DFT results

## SrPtSn2Ge in I4mm
DFT (PBEsol) results
elastic constant C33: 117.6 GPa
elastic constant C44: 31.60 GPa
Poisson's ratio (Hill average): 0.325
longitudinal speed of sound in a polycrystal: 3.739 km/s
transverse speed of sound in a polycrystal: 1.905 km/s
elastic Debye temperature: 221.2 K

## B2 CuSc in Pm3̄m, #221
DFT (LDA) results
volume: 16.0 Å³/atom
experiment: volume = 17.26 Å³/atom (diffraction)

## Zr₂SOH₂Br₂ in Pm, #6, +2.4% shear strain between [100] and [010]
rev-vdW-DF2 results
median energy of the optical transitions: 5.376 eV
energy relative to the unstrained cell: 2.094 meV/atom
shear stress: 1.635 GPa

## FePt3Zn2 in P4/mmm
DFT (PBEsol) results
lowest optical phonon at the zone centre (negative if imaginary): 80.88 cm⁻¹

## La₄SnAsTe₂ in P2/m, #10
DFT (PBEsol) results
elastic Debye temperature: 231.4 K

## tetragonal AgGaS₂
MN12-SX results
calculated smallest direct gap: 2.175 eV
hole mass (harmonic mean over directions): 0.528 m_e
experiment: band gap = 2.76 eV (chalcopyrite)

## BaOsF₆ in R3̄, #148
SevenNet-l3i5 (machine-learned potential) results
formation energy: -2.62 eV/atom

## Pt2NiAl3 in P-4m2, at 8 GPa
v2-sregTM results
density of states within about 0.2 eV of the Fermi level: 0.477 states/eV per atom

## PbIn2O4 in Fd-3m
HSEsol results
calculated smallest direct gap: 3.215 eV

## Hf3Rh in Cmcm
DFT (LDA) results
volume: 18.7 Å³/atom

## ZnGa₂Se₄ in Fd3̄m, #227, -4.5% uniaxial strain along [110]
hybrid DFT (HSE06) results
calculated smallest direct gap: 1.295 eV
energy relative to the unstrained cell: 13.09 meV/atom
uniaxial stress, positive in tension: -4.280 GPa
experiment: unstrained ZnGa2Se4 (defective stannite, I-42m): band gap = 2.44 eV (single crystal, 0 K, temperature-dependent optical absorption)

## stannite Cu₂ZnSiTe₄, +1.5% biaxial strain in the (110) plane
DFT (LDA) results
remark: doubtful: the gap is so narrow that the bands may be crossed or inverted
calculated smallest direct gap: 0.016 eV
experiment: unstrained Cu2ZnSiTe4 (stannite, I-42m): band gap = 1.47 eV (300 K, direct)

## stannite Cu2CdSnS4 in I-42m
DFT (PBEsol) results
volume: 20.7 Å³/atom

## MgPb3Se4 in P-43m
DFT (LDA) results
remark: without LO-TO splitting
highest zone-center phonon: 236 cm-1

## MoPtPdCu in F4̄3m, #216
hybrid DFT (HSE06) results
formation energy: 0.07 eV/atom

## HfMn2Sb2 in I4/mmm
DFT (r2SCAN) results
calculated band gap: 0.00 eV

## Mo4AlGeC2 in P-6m2, -2.4% biaxial strain in the (10-10) plane
r2SCAN+rVV10 results
volume: 12.8 Å³/atom

## SrCa₃Pt₂Pd in R3m, #160, R3m order with 50% unlike pairs
DFT (r2SCAN) results
density of states within about 0.4 eV of the Fermi level: 0.304 states/eV per atom

## Sr2TeCl2 in P-3m1
RPA@r2SCAN results
formation energy: -2.51 eV/atom

## Ba₃Ti₂O₇ in Imm2, #44
PET-MAD-S 1.6+D3(BJ) (machine-learned potential) results
volume: 14.1 Å³/atom

## FePt₃Ni₂ in P1, #1, P1 order
r2SCAN+rVV10 results
calculated band gap: 0.00 eV

## ordered Co₂HfSi₁.₅Ge₀.₅ in Amm2, #38
DFT (r2SCAN) results
density of states within about 0.2 eV of the Fermi level: 0.454 states/eV per atom

## Fe₄Co₂PdNi in Amm2, #38
EAM (force field) results
remark: doubtful: it relaxed to a cell whose proportions differ from the given one's by over 8%
volume: 11.9 Å³/atom

## CrTe₂ in Pnnm, #58, -1% biaxial strain in the (001) plane
DFT (r2SCAN) results
remark: not the ground state
volume: 25.1 Å³/atom

## NpSe₂ in P4/nmm, #129
MACE-MPA-0 (machine-learned potential) results
lowest optical phonon at the zone centre (negative if imaginary): 57.35 cm⁻¹

## CuBiO2 in Immm
LDA+U results
volume: 15.9 Å³/atom

## Al₆Te₂Se₃S in P3m1, #156
rev-vdW-DF2 results
hole mass (harmonic mean over directions): 0.345 m_e
shear modulus (Hill average): 17.69 GPa
Young's modulus (Hill average): 44.00 GPa
elastic constant C11: 85.48 GPa
elastic constant C12: 22.33 GPa

## TaNbIr6 in P-6m2, +4.5% biaxial strain in the (0001) plane
DFT (PBEsol) results
volume: 15.6 Å³/atom

## BaAs₂Nb₂O₉ in I4/mmm, #139
HSE06+D3(BJ) results
calculated band gap: 2.27 eV

## Ba₂BiTaO₆ in C2/m, #12, -1.5% biaxial strain in the (010) plane
hybrid DFT (HSE06) results
longest distance from Ba to its first shell of neighbours: 2.787 Å
strain normal to the (010) plane: 1.274 %

## ordered Hf₀.₅Zr₀.₅B₂ in P6/mmm, #191, -2% biaxial strain in the (10-10) plane
hybrid DFT (HSE06) results
calculated band gap: 0.00 eV

## V2Se3SH2 in Pm
PET-OMAD-S+D3(BJ) (machine-learned potential) results
volume: 13.1 Å³/atom